Compound, Symmetry, System, Functional, Result, experiment
NaNCO, "R3m, rhombohedral", external pressure of 7.5 GPa, GGA-PBEsol, stiffness matrix element C44 -30.41 GPa, -
NiAgCu2, I4/mmm, -, MACE-MPA-0 (machine-learned potential), stiffness matrix element C44 71.78 GPa; ν_VRH 0.348; polycrystalline longitudinal sound velocity 4.529 km s⁻¹; S-wave velocity of the polycrystalline material 2.185 km s⁻¹; θD from elastic constants 309.3 K, -
Cu3Au-type Pt3Pb, -, -, LDA, stiffness matrix element C44 66.61 GPa; ν_VRH 0.387; polycrystalline longitudinal sound velocity 3.852 km s⁻¹; S-wave velocity of the polycrystalline material 1.653 km s⁻¹; θD from elastic constants 218.1 K, -
graphite (C), "P63/mmc, hexagonal", -, rev-vdW-DF2, stiffness matrix element C44 5.59 GPa; ν_VRH 0.204, "C44 = 4.5 GPa (graphite, single crystal, 293 K), Poisson's ratio = 0.31 (graphite, polycrystal, 298 K, isotropic graphite, extrapolated to zero porosity)"
Ge3Si, "P3m1, trigonal", -, GGA-PBEsol, stiffness matrix element C44 40.75 GPa; ν_VRH 0.223; empirically estimated Vickers hardness 7.612 GPa; polycrystalline longitudinal sound velocity 5.517 km s⁻¹; S-wave velocity of the polycrystalline material 3.294 km s⁻¹; θD from elastic constants 387.5 K, -
rock-salt KBr, "Fm-3m, cubic", -, GGA-PBEsol, stiffness matrix element C44 5.00 GPa; ν_VRH 0.276; polycrystalline longitudinal sound velocity 3.070 km s⁻¹; S-wave velocity of the polycrystalline material 1.707 km s⁻¹; θD from elastic constants 172.6 K, "C44 = 5.1 GPa (rock-salt, single crystal, 293 K), Poisson's ratio = 0.3 (rocksalt), longitudinal speed of sound = 3.051 km/s (rock salt, single crystal, 300 K, Hill average of single-crystal constants, ultrasonic pulse), transverse speed of sound = 1.7 km/s (at 298 K), Debye temperature = 177 K (rock salt)"
ilmenite-type MgSnO3, "R-3, rhombohedral", -, PET-OMAD-S (machine-learned potential), stiffness matrix element C44 70.87 GPa; ν_VRH 0.281; polycrystalline longitudinal sound velocity 6.685 km s⁻¹; S-wave velocity of the polycrystalline material 3.691 km s⁻¹; θD from elastic constants 544.9 K, -
half-Heusler ZrCoAs, -, -, GGA-PBEsol, stiffness matrix element C44 82.90 GPa; ν_VRH 0.275; polycrystalline longitudinal sound velocity 6.068 km s⁻¹; S-wave velocity of the polycrystalline material 3.381 km s⁻¹; θD from elastic constants 444.7 K, -
LiIrIn2, "Fm-3m, cubic", -, GGA-PBEsol, stiffness matrix element C44 76.97 GPa; ν_VRH 0.336; polycrystalline longitudinal sound velocity 4.079 km s⁻¹; S-wave velocity of the polycrystalline material 2.028 km s⁻¹; θD from elastic constants 264.8 K, -
HfSiO4, I41/amd, -, PET-OMAD-S (machine-learned potential), stiffness matrix element C44 109.0 GPa; ν_VRH 0.292; polycrystalline longitudinal sound velocity 7.236 km s⁻¹; S-wave velocity of the polycrystalline material 3.924 km s⁻¹; θD from elastic constants 591.3 K, -
nordenskiöldine (CaB2SnO6), -, -, PET-OMAD-S (machine-learned potential), stiffness matrix element C44 51.59 GPa; ν_VRH 0.287; polycrystalline longitudinal sound velocity 6.947 km s⁻¹; S-wave velocity of the polycrystalline material 3.795 km s⁻¹; θD from elastic constants 566.7 K, -
Heusler ScPd2Sn, "Fm-3m, cubic", -, LDA, stiffness matrix element C44 71.32 GPa; ν_VRH 0.392, -
LuBSe3, R-3c, -, PET-OMAD-S (machine-learned potential), stiffness matrix element C44 23.76 GPa; ν_VRH 0.330; polycrystalline longitudinal sound velocity 3.809 km s⁻¹; S-wave velocity of the polycrystalline material 1.918 km s⁻¹; θD from elastic constants 222.9 K, -
Ag2InSn, "P4/mmm, tetragonal", -, GGA-PBEsol, stiffness matrix element C44 -3.55 GPa; unscreened plasma energy averaged over polarisation directions 8.412 eV; free-carrier plasma energy in the ab plane 8.569 eV; free-carrier plasma energy in the c direction 8.088 eV; ρ × λ (directional average) 9.178 10⁻¹⁶ Ω m²; (ρλ)_ab 8.793 10⁻¹⁶ Ω m², -
TiWAl2, "P4/mmm, tetragonal", -, PET-MAD-S 1.6 (machine-learned potential), stiffness matrix element C44 109.5 GPa; ν_VRH 0.298; polycrystalline longitudinal sound velocity 5.598 km s⁻¹; S-wave velocity of the polycrystalline material 3.001 km s⁻¹; θD from elastic constants 399.6 K, -
ZrRuPtSi2, "I-4m2, tetragonal", -, PET-OMat-S (machine-learned potential), stiffness matrix element C44 69.17 GPa; ν_VRH 0.302; polycrystalline longitudinal sound velocity 5.679 km s⁻¹; S-wave velocity of the polycrystalline material 3.027 km s⁻¹; θD from elastic constants 400.9 K, -
LiNi2Si, "Fm-3m, cubic", -, GGA-PBEsol, stiffness matrix element C44 125.4 GPa; ν_VRH 0.315; polycrystalline longitudinal sound velocity 6.474 km s⁻¹; S-wave velocity of the polycrystalline material 3.367 km s⁻¹; θD from elastic constants 515.7 K, -
O3-NaCoO2, "R-3m, rhombohedral", -, GGA-PBEsol, stiffness matrix element C44 77.30 GPa; ν_VRH 0.246; polycrystalline longitudinal sound velocity 7.407 km s⁻¹; S-wave velocity of the polycrystalline material 4.300 km s⁻¹; θD from elastic constants 675.8 K, -
WMoGe2Si2, "P4/mmm, tetragonal", -, MACE-MPA-0 (machine-learned potential), stiffness matrix element C44 136.9 GPa; ν_VRH 0.197; polycrystalline longitudinal sound velocity 6.660 km s⁻¹; S-wave velocity of the polycrystalline material 4.091 km s⁻¹; θD from elastic constants 550.8 K, -
ZrTaC2, P4/mmm, -, PET-OMAD-S (machine-learned potential), stiffness matrix element C44 125.8 GPa; ν_VRH 0.244; polycrystalline longitudinal sound velocity 6.737 km s⁻¹; S-wave velocity of the polycrystalline material 3.921 km s⁻¹; θD from elastic constants 570.4 K, -
L12 ZrIr3, Pm-3m, -, r²SCAN, stiffness matrix element C44 213.7 GPa; unscreened plasma energy averaged over polarisation directions 6.309 eV; ρ × λ (directional average) 8.380 10⁻¹⁶ Ω m²; ν_VRH 0.261; polycrystalline longitudinal sound velocity 5.335 km s⁻¹; S-wave velocity of the polycrystalline material 3.036 km s⁻¹, -
TiNbMoRu, F-43m, -, GGA-PBEsol, stiffness matrix element C44 78.75 GPa; unscreened plasma energy averaged over polarisation directions 5.764 eV; ρ × λ (directional average) 7.403 10⁻¹⁶ Ω m²; ν_VRH 0.313; polycrystalline longitudinal sound velocity 6.252 km s⁻¹; S-wave velocity of the polycrystalline material 3.264 km s⁻¹, -
ε-HfH2, I4/mmm, -, PET-OMAD-S (machine-learned potential), stiffness matrix element C44 37.90 GPa; ν_VRH 0.407; polycrystalline longitudinal sound velocity 4.076 km s⁻¹; S-wave velocity of the polycrystalline material 1.615 km s⁻¹; θD from elastic constants 267.1 K, -
Pb3Se2Te, "P-3m1, trigonal", -, PET-OMAD-S (machine-learned potential), stiffness matrix element C44 43.12 GPa; ν_VRH 0.272; polycrystalline longitudinal sound velocity 3.034 km s⁻¹; S-wave velocity of the polycrystalline material 1.699 km s⁻¹; θD from elastic constants 181.2 K, -